## 4H-Ag in P63/mmc, (0001) surface, 4.7 Å film
SCC-DFTB (tight binding) results
surface energy per unit area: 1.0 J/m2
observed: Ag (Fm-3m): mean surface energy 1.14 J/m² (crystal-vapour)

## orthorhombic BiScO2Se in Cmcm, #63
SevenNet-0 (machine-learned potential) results
largest normal-mode wavenumber at the simulation cell's Brillouin-zone center: 563.1 1/cm

## CoRuSi2, (001) surface slab, approx. thickness 9 Å, Pt instead of the outermost Ru
PBEsol results
mean nearest-neighbor separation: 2.347 Å
thickness excluding van der Waals radii: 7.550 Å
minimum distance d_min from a substitution site to any atom in the rest of the slab: 2.369 Å

## tetragonal GaHf2 in I4/mcm, #140
PET-OMAD-S (machine-learned potential) results
volume: 19 A^3/atom
observed: volume 19.74 Å³/atom (diffraction)

## alpha-SnSe in Pnma, #62, 2D slab, 3 layers thick
HSE06@PBE results
electron affinity χ: 3.4 eV
observed: SnSe (orthorhombic (GeS-type, Pnma)): electron affinity 4.03 eV ((100) face, photoemission plus optical absorption)

## MoSTe, 2D slab, +1% in-plane biaxial strain
PBEsol results
remark: doubtful
ionization energy: 4.4 eV

## CoAgCu3 in Imm2, (010) surface, 3.6 Å film
PBEsol results
mean nearest-neighbor separation: 2.477 Å
film thickness measured between the outermost atomic centers: 2.616 Å
minimum interatomic distance: 2.440 Å

## orthorhombic ordered Sc0.5In0.5N in Pmn21, #31, point defect S_N (next to 1 In and 3 Sc), 1 out of 16
SevenNet-0 (machine-learned potential) results
substitutional energy: -0.4 eV

## orthorhombic TaTiSi2 in Immm, #71
PET-MAD-S 1.6 (machine-learned potential) results
isotropic shear modulus μ (Hill approximation): 73.33 GPa
E_VRH: 189.1 GPa

## monoclinic NbLaO4 in P2/c, #13
PBEsol results
E_form: -3.3 eV per atom

## K2RhF6 in P-3m1, neutral H interstitial, 27-atom cell
r2SCAN results
average DOS within approximately ±0.4 eV of the Fermi level: 0.244 states/eV per atom
spin polarisation in the vicinity of the Fermi level: -83.76 %
net spin magnetisation per cell: 2 Bohr magnetons
max. atomic spin moment ms: 0.495 Bohr magnetons

## hcp Y in P63/mmc, #194
PBE results
average DOS within approximately ±0.2 eV of the Fermi level: 1.942 states/eV per atom